First-principles data

lutetium nickel borocarbide [I4/mmm, #139] (uniaxial strain ε = +0.5% along [001]) was studied in DFT (r2SCAN), where its e-ph resistivity at 300 K (I ∥ ab) equals 46.93 μΩ·cm, its phonon-induced electrical resistivity in the c direction at 300 K equals 47.08 μΩ·cm, its λe-ph equals 1.336 and its average distance an electron travels between collisions at 300 K equals 2.710 nm. When unstrained LuNi2B2C (I4/mmm) is measured, the resistivity is 46.8 μΩ cm (single crystal, in the basal plane, 295 K, in-plane resistivity), the resistivity is 36 μΩ cm (single crystal, 300 K, dc transport) and the electron–phonon coupling constant is 1.14 (single crystal, by McMillan's formula, from Tc and the Debye temperature).
AlY4Ga3 [P4/mmm, #123] was studied in DFT (r2SCAN), where its e-ph resistivity at 300 K (I ∥ ab) equals 23.30 μΩ·cm, its phonon-induced electrical resistivity in the c direction at 300 K equals 23.48 μΩ·cm, its λe-ph equals 0.294 and its average distance an electron travels between collisions at 300 K equals 9.637 nm.
Within DFT (r2SCAN), PtNiCu2 [P4/mmm] is found to have an e-ph resistivity at 300 K (I ∥ ab) of 5.704 μΩ·cm, a phonon-induced electrical resistivity in the c direction at 300 K of 6.674 μΩ·cm, a λe-ph of 0.218 and an average distance an electron travels between collisions at 300 K of 14.22 nm.
Within DFT (r2SCAN), WRu5 [P-62m] is found to have an e-ph resistivity at 300 K (I ∥ ab) of 15.34 μΩ·cm, a phonon-induced electrical resistivity in the c direction at 300 K of 18.12 μΩ·cm, a λe-ph of 0.456 and an average distance an electron travels between collisions at 300 K of 5.971 nm.
Within DFT (r2SCAN), V4ZnC2S [P-6m2, #187] is found to have an e-ph resistivity at 300 K (I ∥ ab) of 49.04 μΩ·cm, a phonon-induced electrical resistivity in the c direction at 300 K of 55.43 μΩ·cm, a λe-ph of 0.498 and an average distance an electron travels between collisions at 300 K of 2.907 nm.
ScRh2Ag [P4/mmm, #123] was studied in DFT (r2SCAN), where its e-ph resistivity at 300 K (I ∥ ab) equals 29.24 μΩ·cm, its phonon-induced electrical resistivity in the c direction at 300 K equals 31.59 μΩ·cm, its λe-ph equals 0.551 and its average distance an electron travels between collisions at 300 K equals 3.041 nm.
V2SiSb3 [P-4m2] (on the lattice of Ti2SiSb3) was studied in DFT (r2SCAN), where its e-ph resistivity at 300 K (I ∥ ab) equals 72.45 μΩ·cm, its phonon-induced electrical resistivity in the c direction at 300 K equals 135.2 μΩ·cm, its λe-ph equals 0.396 and its average distance an electron travels between collisions at 300 K equals 3.382 nm.
Within DFT (PBEsol), TiWAl [I4mm, #107] (remark: doubtful) is found to have an e-ph resistivity at 300 K (I ∥ ab) of 67.00 μΩ·cm, a phonon-induced electrical resistivity in the c direction at 300 K of 203.3 μΩ·cm, a λe-ph of 0.924 and an average distance an electron travels between collisions at 300 K of 1.447 nm.
WRuIr2 [I4/mmm] was studied in DFT (r2SCAN), where its e-ph resistivity at 300 K (I ∥ ab) equals 19.23 μΩ·cm, its phonon-induced electrical resistivity in the c direction at 300 K equals 13.76 μΩ·cm, its λe-ph equals 0.520 and its average distance an electron travels between collisions at 300 K equals 6.657 nm.
AlNb2B6 [P6/mmm, #191] was studied in DFT (PBEsol), where its e-ph resistivity at 300 K (I ∥ ab) equals 12.80 μΩ·cm, its phonon-induced electrical resistivity in the c direction at 300 K equals 19.76 μΩ·cm, its λe-ph equals 0.505 and its average distance an electron travels between collisions at 300 K equals 8.135 nm.
Li2BaMg2Ga2 [R-3m, #166] (lattice parameters set to Li2BaMg2Si2 values) was studied in DFT (r2SCAN), where its e-ph resistivity at 300 K (I ∥ ab) equals 33.08 μΩ·cm, its phonon-induced electrical resistivity in the c direction at 300 K equals 96.77 μΩ·cm, its λe-ph equals 0.665 and its average distance an electron travels between collisions at 300 K equals 4.412 nm.
MoCuAl4 [I4/mmm] (on the lattice of TiCuAl4) was studied in DFT (PBEsol), where its e-ph resistivity at 300 K (I ∥ ab) equals 12.18 μΩ·cm, its phonon-induced electrical resistivity in the c direction at 300 K equals 10.55 μΩ·cm, its λe-ph equals 0.165 and its average distance an electron travels between collisions at 300 K equals 23.11 nm.
Within DFT (r2SCAN), Ta4Pt3 [P6/mmm, #191] is found to have an e-ph resistivity at 300 K (I ∥ ab) of 45.23 μΩ·cm, a phonon-induced electrical resistivity in the c direction at 300 K of 19.79 μΩ·cm, a λe-ph of 0.581 and an average distance an electron travels between collisions at 300 K of 4.036 nm.
Within DFT (PBEsol), LaCuNiGe2 [I-4m2] (on the lattice of LaCuAuGe2) is found to have an e-ph resistivity at 300 K (I ∥ ab) of 31.09 μΩ·cm, a phonon-induced electrical resistivity in the c direction at 300 K of 17.80 μΩ·cm, a λe-ph of 0.440 and an average distance an electron travels between collisions at 300 K of 5.966 nm.
Within DFT (PBEsol), NbVP [P-62m, #189] (remark: doubtful) is found to have an e-ph resistivity at 300 K (I ∥ ab) of 86.13 μΩ·cm, a phonon-induced electrical resistivity in the c direction at 300 K of 58.73 μΩ·cm, a λe-ph of 0.222 and an average distance an electron travels between collisions at 300 K of 4.744 nm.
Within DFT (r2SCAN), Ta2V3Ge [R-3m, #166] is found to have an e-ph resistivity at 300 K (I ∥ ab) of 78.06 μΩ·cm, a phonon-induced electrical resistivity in the c direction at 300 K of 64.03 μΩ·cm, a λe-ph of 0.666 and an average distance an electron travels between collisions at 300 K of 2.096 nm.
Within DFT (PBEsol), NbAuIn2 [P4/mmm, #123] (lattice parameters set to NbCuIn2 values) is found to have an e-ph resistivity at 300 K (I ∥ ab) of 10.36 μΩ·cm, a phonon-induced electrical resistivity in the c direction at 300 K of 9.239 μΩ·cm, a λe-ph of 0.156 and an average distance an electron travels between collisions at 300 K of 22.13 nm.
ZnSc3Ru2 [P4/mmm, #123] was studied in DFT (r2SCAN), where its e-ph resistivity at 300 K (I ∥ ab) equals 10.97 μΩ·cm, its phonon-induced electrical resistivity in the c direction at 300 K equals 11.93 μΩ·cm, its λe-ph equals 0.342 and its average distance an electron travels between collisions at 300 K equals 9.556 nm.
CdAg [I41/amd, #141] was studied in DFT (PBEsol), where its e-ph resistivity at 300 K (I ∥ ab) equals 3.765 μΩ·cm, its phonon-induced electrical resistivity in the c direction at 300 K equals 4.512 μΩ·cm, its λe-ph equals 0.262 and its average distance an electron travels between collisions at 300 K equals 23.94 nm. Experimentally, CdAg (Pm-3m) has a resistivity of 6.6 μΩ cm (298 K).
SrZn2Ag3 [P6/mmm] (on the lattice of SrMg2Ag3) was studied in DFT (PBEsol), where its e-ph resistivity at 300 K (I ∥ ab) equals 18.74 μΩ·cm, its phonon-induced electrical resistivity in the c direction at 300 K equals 8.445 μΩ·cm, its λe-ph equals 0.435 and its average distance an electron travels between collisions at 300 K equals 10.12 nm.
InGa2 [R-3m] was studied in DFT (r2SCAN), where its e-ph resistivity at 300 K (I ∥ ab) equals 17.94 μΩ·cm, its phonon-induced electrical resistivity in the c direction at 300 K equals 13.58 μΩ·cm, its λe-ph equals 0.905 and its average distance an electron travels between collisions at 300 K equals 7.054 nm.
Within DFT (r2SCAN), Y3Ga [P4/mmm, #123] is found to have an e-ph resistivity at 300 K (I ∥ ab) of 85.13 μΩ·cm, a phonon-induced electrical resistivity in the c direction at 300 K of 81.98 μΩ·cm, a λe-ph of 0.641 and an average distance an electron travels between collisions at 300 K of 2.268 nm.
Within DFT (r2SCAN), Y3Pd2Ga [P4/mmm, #123] is found to have an e-ph resistivity at 300 K (I ∥ ab) of 20.20 μΩ·cm, a λe-ph of 0.412 and an average distance an electron travels between collisions at 300 K of 6.123 nm.
Within DFT (r2SCAN), Hf3TaCN3 [P3m1, #156] is found to have an e-ph resistivity at 300 K (I ∥ ab) of 78.51 μΩ·cm, a phonon-induced electrical resistivity in the c direction at 300 K of 29.32 μΩ·cm, a λe-ph of 0.492 and an average distance an electron travels between collisions at 300 K of 4.817 nm.
Ba2MgAl7 [P-4m2] (on the lattice of Ba2ZnAl7) was studied in DFT (PBEsol), where its e-ph resistivity at 300 K (I ∥ ab) equals 17.65 μΩ·cm, its phonon-induced electrical resistivity in the c direction at 300 K equals 70.80 μΩ·cm, its λe-ph equals 0.254 and its average distance an electron travels between collisions at 300 K equals 13.68 nm.
Within DFT (r2SCAN), V2NAs [P63/mmc, #194] is found to have an e-ph resistivity at 300 K (I ∥ ab) of 65.61 μΩ·cm, a phonon-induced electrical resistivity in the c direction at 300 K of 55.04 μΩ·cm, a λe-ph of 1.096 and an average distance an electron travels between collisions at 300 K of 1.579 nm.
Hf2InN [P63/mmc, #194] was studied in DFT (r2SCAN), where its e-ph resistivity at 300 K (I ∥ ab) equals 22.18 μΩ·cm, its phonon-induced electrical resistivity in the c direction at 300 K equals 28.27 μΩ·cm, its λe-ph equals 0.369 and its average distance an electron travels between collisions at 300 K equals 7.602 nm.
Within DFT (PBEsol), SrZnSi [P63/mmc, #194] (remark: doubtful) is found to have an e-ph resistivity at 300 K (I ∥ ab) of 42.89 μΩ·cm, a phonon-induced electrical resistivity in the c direction at 300 K of 168.0 μΩ·cm, a λe-ph of 0.205 and an average distance an electron travels between collisions at 300 K of 9.262 nm.
Within DFT (PBEsol), IrRh3 [P-6m2, #187] is found to have an e-ph resistivity at 300 K (I ∥ ab) of 10.34 μΩ·cm, a phonon-induced electrical resistivity in the c direction at 300 K of 7.380 μΩ·cm, a λe-ph of 0.494 and an average distance an electron travels between collisions at 300 K of 4.863 nm.
Within DFT (r2SCAN), WV2B6 [P6/mmm, #191] is found to have an e-ph resistivity at 300 K (I ∥ ab) of 23.01 μΩ·cm, a phonon-induced electrical resistivity in the c direction at 300 K of 16.10 μΩ·cm, a λe-ph of 0.825 and an average distance an electron travels between collisions at 300 K of 3.997 nm.
Within DFT (r2SCAN), HfZrN2 [P63/mmc, #194] (remark: doubtful) is found to have an e-ph resistivity at 300 K (I ∥ ab) of 58.75 μΩ·cm, a phonon-induced electrical resistivity in the c direction at 300 K of 22.70 μΩ·cm, a λe-ph of 0.109 and an average distance an electron travels between collisions at 300 K of 23.61 nm.
PtCu2In [I-4m2] was studied in DFT (r2SCAN), where its e-ph resistivity at 300 K (I ∥ ab) equals 8.624 μΩ·cm, its phonon-induced electrical resistivity in the c direction at 300 K equals 5.210 μΩ·cm, its λe-ph equals 0.280 and its average distance an electron travels between collisions at 300 K equals 14.77 nm.